1. tungsten(IV) oxide (space group P6₃/mmc): LDA volume per atom 11.2 Å³ per atom [lab value: WO2 (P21/c): volume 11.09 Å³/atom (diffraction)]
2. Sb2GeO5 (space group Cmc21): PBEsol volume per atom 14.1 Å³ per atom
3. Ge4 Hf3 Sn1 (space group P-43m): MACE-MPA-0 (machine-learned potential) volume per atom 29.0 Å³ per atom
4. Ni1 Si2 Ta1 (space group Pmm2): PBEsol volume per atom 13.6 Å³ per atom
5. Mg2 S3 Zn1 (space group Immm): MACE-MPA-0 (machine-learned potential) volume per atom 17.3 Å³ per atom
6. Hg1 Pb1 S1 Se1 (space group R3m), at 2 GPa: SevenNet-0 (machine-learned potential) volume per atom 25.0 Å³ per atom
7. perovskite rubidium trifluoromanganate (space group Pm-3m): PBEsol volume per atom 14.9 Å³ per atom
8. Al2 La1 O6 Y1 (space group I-42m), -3% (001) biaxial strain: PBE volume per atom 10.4 Å³ per atom
9. ordered Mg₀.₅Zn₀.₅O (space group I-42d), +0.5% (100) biaxial strain: rigid-ion Morse (force field) volume per atom 11.9 Å³ per atom
10. ordered PbS₀.₈Se₀.₂ (space group I4/mmm): MACE-MPA-0 (machine-learned potential) volume per atom 27.9 Å³ per atom
11. Ge3Si13 (space group Cm), -1% uniaxial strain along [100]: SevenNet-0 (machine-learned potential) volume per atom 20.8 Å³ per atom
12. ordered Ga₀.₂₅Al₀.₇₅ (space group Cmmm): PBEsol volume per atom 16.4 Å³ per atom
13. ordered CdSe₀.₅Te₀.₅ (space group R3m): Stillinger-Weber (force field) volume per atom 30.7 Å³ per atom
14. Ag1 N1 Se2 (space group Imm2): optB88-vdW volume per atom 20.8 Å³ per atom
15. B20 manganese silicide (space group P2₁3), +3% (111) biaxial strain: PBE volume per atom 12.0 Å³ per atom [lab value: unstrained MnSi (P213): volume 11.82 Å³/atom (diffraction)]
16. γ-calcium orthosilicate (space group Pnma): CHGNet 0.3.0 (machine-learned potential) volume per atom 14.1 Å³ per atom [lab value: volume 13.72 Å³/atom (diffraction)]
17. Cu2 F1 N1 (space group P-4m2): PET-MAD-S 1.6 (machine-learned potential) volume per atom 11.5 Å³ per atom
18. C1 Cr1 N1 Ti1 (space group R3m), +2% (0001) biaxial strain: revTPSS (remark: not the ground state) volume per atom 9.5 Å³ per atom
19. Ce1 O1 Sb1 Zn1 (space group P4/nmm): MACE-MPA-0 (machine-learned potential) volume per atom 20.8 Å³ per atom
20. KNaNiF4 (space group Fmm2): PBE volume per atom 14.5 Å³ per atom
21. TiTa2NbC4 (space group Cm): SevenNet-l3i5 (machine-learned potential) volume per atom 11.0 Å³ per atom
22. Ga6N5P (space group Cm), +4.5% uniaxial strain along [010]: r2SCAN volume per atom 13.0 Å³ per atom
23. ordered Cd₀.₇₅Hg₀.₂₅S₀.₇₅Se₀.₂₅ (space group P3m1): PBE volume per atom 27.3 Å³ per atom
24. Al2 As1 In1 P2 (space group Imm2): LDA volume per atom 22.2 Å³ per atom
25. ordered Mg₀.₅Cd₁.₅SnO₃ (space group P3m1): SevenNet-l3i5 (machine-learned potential) volume per atom 17.1 Å³ per atom
26. rhombohedral NaAsF6 (space group R-3): SevenNet-0 (machine-learned potential) volume per atom 14.9 Å³ per atom
27. MgCoO3 (space group R-3): r2SCAN+rVV10 volume per atom 9.2 Å³ per atom
28. trigonal tellurium (space group P3₁21): PET-MAD-S 1.6+D3(BJ) (machine-learned potential) volume per atom 34.9 Å³ per atom [lab value: volume 34.00 Å³/atom (diffraction)]
29. Al3 Co1 Cu2 (space group Fmm2), at 10 GPa: SCAN volume per atom 12.2 Å³ per atom
30. Sc2InBN4 (space group P2/m): PET-OMat-S (machine-learned potential) volume per atom 13.3 Å³ per atom
31. F3 Li1 Na2 (space group P-3m1), +1% (0001) biaxial strain: PBEsol+D3(BJ) volume per atom 10.7 Å³ per atom
32. C1 N1 Ti1 V1 (space group P4/mmm), +1% [001] uniaxial strain: PBEsol volume per atom 9.2 Å³ per atom